At the DFT-r2SCAN level, Pd4Cu3In [I4/mmm] shows a computed band gap of 0.00 eV. At the DFT-PBE level, YPd [Pm3̄m, No. 221] (wavelength: 633, thickness: 10) shows a redness a* of 4, a yellowness b* of 16, a chroma C* of 16, a share of sunlight that a flat surface absorbs of 42 %, a share of daylight that a film 10 nm thick passes of 49 % and a width of the hyperbolic range of photon energy of 0.00 eV. According to DFT-r2SCAN, CaPtSi [Pnma, No. 62] has a net magnetic moment of 0.00 μB/atom. According to DFT-r2SCAN, LuAP (LuAlO₃) [Pnma, No. 62] has a net magnetic moment of 0.00 μB/atom. According to DFT-r2SCAN, rhabdophane-type samarium orthophosphate has an electronic permittivity of 2.78, a lowest optical vibration of 28 cm⁻¹, a highest vibration at Γ, with the longitudinal shift of 1163 cm⁻¹ and a width of negative permittivity between 770 and 1250 cm⁻¹ of 53 cm⁻¹. At the DFT-r2SCAN level, SrCaLaN₂ [P3m1, No. 156] shows a net magnetic moment of 0.00 μB/atom. According to DFT-r2SCAN, NaIO₂F₂ [Cmcm, No. 63] has a volume of 15.5 Å³/atom. In experiments on it, the volume is 15.43 Å³/atom (293 K, diffraction). According to DFT-r2SCAN, powellite (calcium molybdate) has a density of 4.27 g/cm³ and a cohesive energy of 5.93 eV/atom. Experimentally, it has a density of 4.3 g/cm³ (powellite). At the DFT-PBE level, NbBi4 [P4/mcc] shows a net magnetic moment of 0.00 μB/atom. At the a fit to the RPA's screening (on r²SCAN's bands) level, SnMoO₄ [I4₁/a, No. 88] shows an inverse range of the screening of 1.31 Å⁻¹. At the DFT-r2SCAN level, Zr4H15 [I-43d] shows a density of 4.80 g/cm³, an energy above competing phases of 1 meV/atom, a cohesive energy of 3.44 eV/atom and a states at Fermi level of 0.22 per eV per atom. At the DFT-HSE06 level, CsGeTaS₅ [P1, No. 1] shows a computed band gap of 2.14 eV. Measurements on CsGeTaS5 (triclinic) find a band gap of 1.99 eV. At the DFT-HSE06 level, LaCu₃Se₃ [P3̄1m, No. 162] shows a net magnetic moment of 0.00 μB/atom. At the DFT-r2SCAN level, CaPd₂As₂ [I4/mmm, No. 139] shows a phonon-limited resistivity at 300 K along the best direction in r2SCAN of 16.42 μΩ cm, a ratio of the highest to the lowest resistivity by direction in r2SCAN of 2.35, a phonon-limited resistivity at 77 K by Ziman's formula in r2SCAN of 5.52 μΩ cm, a rise of the phonon-limited resistivity with temperature at 300 K in r2SCAN of 0.35 % per K, a Drude lifetime of the electrons at 300 K of 7.5 fs and a plasma energy in r2SCAN of 4.96 eV. According to DFT-r2SCAN, YCd₂GaS₄ [P3̄m1, No. 164] has a mean electron effective mass of 0.24 m_e. According to DFT-HSE06, Cd6PtO8 [Fm-3m] has a volume of 13.5 Å³/atom.